Calculated properties

compound & symmetry & system & method & remark & result & experiment \\
\hline
Sr$_3$NiSb$_2$O$_9$ & P-3m1, #164 & - & HSE06 & - & E$_f$ -2.2 eV/atom & - \\
La$_3$Mg$_4$Lu & P4/mmm, #123 & - & SevenNet-l3i5 (machine-learned potential) & - & volume per atom 30 Å³ per atom & - \\
ordered Mg$_{0.4}$Hg$_{0.6}$S & I-4m2, #119 & - & r2SCAN & - & CBM effective mass 0.15 m₀ & - \\
RbKZnTe & F-43m, #216 & - & PBEsol & - & G$_{VRH}$ 7.56 GPa; Young's modulus E in the Hill approximation 19.42 GPa; single-crystal elastic constant C11 22.01 GPa; single-crystal elastic constant C12 11.52 GPa; single-crystal elastic constant C44 9.66 GPa & - \\
SnSiO4 & Cmmm & - & PBEsol & - & volume per atom 10 Å³ per atom & - \\
MoV3S4Se4 & P3m1 & - & rev-vdW-DF2 & - & mean density of states in a window of roughly ±0.4 eV centred on E$_F$ 0.617 states/eV per atom; spin polarisation of the electronic states near the Fermi level -0.11 %; largest local spin magnetic moment μ$_{spin}$ 0.265 μB & - \\
MoCr$_2$C & Cmcm, #63 & +1.5% uniaxial strain parallel to [100] & rSCAN & - & calculated electronic band gap 0.0 eV & - \\
Mo2CoPtAl8 & R3 & - & PBEsol & - & mean density of states in a window of roughly ±0.4 eV centred on E$_F$ 0.400 states/eV per atom & - \\
Rb$_2$CsNbO$_4$ & I-42m, #121 & - & HSE06 & - & CBM effective mass 0.53 m₀ & - \\
Cd3CaO4 & Cmmm & - & r2SCAN & - & ρ$_{calc}$ 6.878 g/cm^3; mean nearest-neighbour (NN) spacing 2.364 Å; cell parameter a 6.676 Å; unit-cell parameter b 9.470 Å; c-axis lattice parameter 3.371 Å; Cd-site bond length averaged over the 6 nearest neighbours 2.371 Å & - \\
CoAl$_5$ & P-3m1, #164 & - & PBEsol & - & mean density of states in a window of roughly ±0.2 eV centred on E$_F$ 0.458 states/eV per atom; spin polarisation of the electronic states near the Fermi level -15.61 %; largest local spin magnetic moment μ$_{spin}$ 0.614 μB & - \\
In5Al3P4Sb4 & R3m & - & HSE06 & - & calculated electronic band gap 0.2 eV & - \\
C10H4Cl4N2O2 & C2/c & at 6 GPa & r²SCAN+D3(BJ) & without LO-TO splitting & highest phonon wavenumber at q = 0 (without LO–TO splitting) 3248 cm-1 & - \\
Bi$_3$SbO$_2$S$_4$ & Cm, #8 & under 1.5 GPa pressure & HSE06 & - & calculated electronic band gap 1.9 eV & - \\
KAgC$_2$N$_2$ & R-3m, #166 & - & PET-OMAD-S (machine-learned potential) & - & volume per atom 24 Å³ per atom & KAgC2N2 (P-31c): volume = 23.02 Å³/atom (diffraction) \\
PtGe$_7$SeTe$_7$ & Cm, #8 & - & PET-OMat-S (machine-learned potential) & - & lowest zone-center optical phonon frequency (negative if imaginary) 29.68 cm-1 & - \\